monoclinic Pd₇Te₃ [C2/m, monoclinic]; r2SCAN; atomic volume 17.9 A^3/atom
NbPdSi [Pnma]; r2SCAN+rVV10; atomic volume 14.9 A^3/atom
orthorhombic SnIr₂Sb₄Te [Pnnm, orthorhombic]; r2SCAN; atomic volume 25.6 A^3/atom
rhombohedral Zr₄Hf₁₀Cs₄C₇O₁₄ [R3, rhombohedral]; r2SCAN; atomic volume 16.1 A^3/atom
tetragonal CuRb₂AsSe₄ [I4̄, tetragonal]; HSE06; atomic volume 30.4 A^3/atom
triclinic Bi₂O₅S [P1, triclinic], nonmagnetic calculation; r2SCAN; atomic volume 14.2 A^3/atom
TlCaN [P4/nmm]; r2SCAN; atomic volume 19.2 A^3/atom
hexagonal Zr₃₅Po [P6̄m2, hexagonal]; r2SCAN; atomic volume 23.5 A^3/atom
rhombohedral GaInO₃ [R3̄, rhombohedral]; HSE06; atomic volume 11.1 A^3/atom; vs experiment: GaInO3 (P63/mmc): volume 11.42 Å³/atom (diffraction)
monoclinic CdSrB₈O₁₄ [Pm, monoclinic]; r2SCAN; atomic volume 8.2 A^3/atom
trigonal Tm₂O₂CN₂ [P3̄m1, trigonal]; r2SCAN+rVV10; atomic volume 13.1 A^3/atom
hexagonal HfSc₂Rb₂O₆ [P6₃/mcm, hexagonal]; r2SCAN; atomic volume 15.9 A^3/atom
RbPb2I5 [I4/mcm]; vdW-DF3-opt2; atomic volume 38.2 A^3/atom
BaLa5Te6 [P4/nmm]; r2SCAN+rVV10; atomic volume 35.0 A^3/atom
monoclinic K₂Na₂Bi₂Si₂O₁₃C₂ [C2, monoclinic]; r2SCAN+rVV10; atomic volume 13.4 A^3/atom
spinel Al₂CdS₄; r2SCAN+rVV10; atomic volume 19.3 A^3/atom; vs experiment: Al2CdS4 (I-4): volume 22.82 Å³/atom (diffraction)
orthorhombic CrPO₄ [Pnma, orthorhombic]; r2SCAN; atomic volume 10.5 A^3/atom; vs experiment: CrPO4 (Imma): volume 11.74 Å³/atom (diffraction)
hexagonal Bi₂AuZr₃Y₃ [P6̄2m, hexagonal]; r2SCAN; atomic volume 26.2 A^3/atom
monoclinic WSnTiO₇ [P2₁/c, monoclinic]; r2SCAN+rVV10; atomic volume 11.5 A^3/atom
monoclinic Al₁₆InCu₇Ag₈S₃₂ [Cm, monoclinic]; r2SCANh; atomic volume 20.0 A^3/atom
triclinic HgAg₂GeSe₂S₂ [P1, triclinic]; r2SCAN; atomic volume 24.6 A^3/atom
tetragonal TiSiAs [P4/nmm, tetragonal]; PBEsol; atomic volume 15.3 A^3/atom
tetragonal Fe₃Mn₅As₄ [P4̄2m, tetragonal]; r2SCAN; atomic volume 14.9 A^3/atom
Na2BiNbO6 [R3]; r2SCAN; atomic volume 12.4 A^3/atom
cubic ZnCaCs₂Cl₆ [Fm3̄m, cubic]; r2SCAN+rVV10; atomic volume 27.5 A^3/atom
tetragonal TaInO₄ [I4₁md, tetragonal]; r2SCANh; atomic volume 12.2 A^3/atom; vs experiment: TaInO4 (P2/c): volume 11.98 Å³/atom (diffraction)
Bi3MoO6Cl3 [P21/m]; r2SCAN+D4; atomic volume 17.3 A^3/atom
monoclinic Zn₂(CO₃)(OH)₂ [P2₁/c, monoclinic]; r2SCAN; atomic volume 8.9 A^3/atom
BaCu3Si [Pmma]; r2SCAN; atomic volume 22.0 A^3/atom
rhombohedral Sc₂ZrC₂Bi₂ [R3m, rhombohedral]; r2SCAN+D4; atomic volume 20.1 A^3/atom
rhombohedral VCa₃O₄ [R3̄m, rhombohedral]; r2SCAN+U; atomic volume 12.7 A^3/atom
orthorhombic RuSrO₃, nonmagnetic calculation; r2SCAN; atomic volume 12.5 A^3/atom; vs experiment: RuSrO3 (Pnma): volume 12.08 Å³/atom (diffraction)